rVV10 gives C10H4F2O2S (Pnma, no. 62) a cell volume per atom of 11.0 Å3/atom. Experimentally, it has a volume of 11.22 Å³/atom (120 K, diffraction).